First-principles data

DFT (r2SCAN) run on Na3Ca3OsO8 (R-3m) finished: average volume per atom = 14.0 Å³ per atom
DFT (r2SCAN) run on Bi2Ba2KO7 (I4mm) finished: average volume per atom = 16.9 Å³ per atom
DFT (r2SCAN) run on InSeO3F (P-1) finished: average volume per atom = 14.3 Å³ per atom
DFT (r2SCAN) run on Al9Ca5 (R-3m) finished: average volume per atom = 22.5 Å³ per atom
DFT (r2SCAN) run on calcium bismuth tantalate (C2/m) finished: average volume per atom = 13.7 Å³ per atom [expt.: CaBi2Ta2O9 (Cmc21): volume 13.21 Å³/atom (diffraction)]
r2SCAN+rVV10 run on GaHTe (Cm) finished: average volume per atom = 25.6 Å³ per atom
r2SCAN+U run on PuZnO4 (Pnc2) finished: average volume per atom = 12.8 Å³ per atom
DFT (r2SCAN) run on GaAl (P-1) finished: average volume per atom = 16.6 Å³ per atom
r2SCAN+rVV10 run on Rb2BrCl4 (P21/m) finished: average volume per atom = 30.7 Å³ per atom
DFT (r2SCAN) run on SnPd4Ca2Ge3 (P-4m2) finished: average volume per atom = 19.6 Å³ per atom
r2SCAN+rVV10 run on UMgBa3S6 (R-3c) finished: average volume per atom = 26.1 Å³ per atom
r2SCAN+rVV10 run on PuSc2Cl6 (C2/m) finished: average volume per atom = 24.2 Å³ per atom
DFT (r2SCAN) run on La5Pb3I (P63/mcm) finished: average volume per atom = 33.7 Å³ per atom [expt.: volume 31.68 Å³/atom (293 K, diffraction)]
DFT (r2SCAN) run on Cu2O5P (Pnnm) finished: average volume per atom = 12.0 Å³ per atom
DFT (r2SCAN) run on In9Ag2La3 (Immm) finished: average volume per atom = 25.8 Å³ per atom
r2SCAN+rVV10 run on PtGeSeS2 (C2/m) finished: average volume per atom = 22.6 Å³ per atom
r2SCAN+rVV10 run on TcTl2Cl6 (P-3m1) finished: average volume per atom = 25.5 Å³ per atom
r2SCAN+U+rVV10 run on Fe2CuCsI8 (C2/m) finished: average volume per atom = 40.1 Å³ per atom
DFT (r2SCAN) run on InMg2Ba6 (Fmmm) finished: average volume per atom = 49.6 Å³ per atom
r2SCAN+rVV10 run on Ba2HOBr (Cmme) finished: average volume per atom = 25.7 Å³ per atom
DFT (r2SCAN) run on MnCe3Na4S8 (R-3m) finished: average volume per atom = 23.3 Å³ per atom
DFT (r2SCAN) run on Y3LaB24 (Cmmm) finished: average volume per atom = 9.9 Å³ per atom
DFT (r2SCAN) run on SnIr2RhMg2Y3 (Amm2) finished: average volume per atom = 20.8 Å³ per atom
r2SCAN+rVV10 run on C8H5FeNO2 (P212121) finished: average volume per atom = 11.1 Å³ per atom
r2SCAN+rVV10 run on (NH4)3P3O6N3H3·H2O (P21) finished: average volume per atom = 8.5 Å³ per atom
DFT (r2SCAN) run on GaTa4C2As (P-6m2) finished: average volume per atom = 14.2 Å³ per atom
r2SCAN+rVV10 run on Rb5O2Cl (I4/mcm) finished: average volume per atom = 26.3 Å³ per atom
DFT (r2SCAN) run on C36 Laves phase Zn2Hf finished: average volume per atom = 16.1 Å³ per atom [expt.: Zn2Hf (Fd-3m): volume 16.34 Å³/atom (diffraction)]
DFT (r2SCAN) run on InAuPt4 (P21/m) finished: average volume per atom = 16.3 Å³ per atom
DFT (r2SCAN) run on Tc2WSe4 (P1) finished: average volume per atom = 21.5 Å³ per atom
DFT (r2SCAN) run on Nd6N3S4Br (Pnma) finished: average volume per atom = 22.6 Å³ per atom [expt.: volume 22.10 Å³/atom (diffraction)]
DFT (r2SCAN) run on Mn4YSe8 (R-3m) finished: average volume per atom = 24.4 Å³ per atom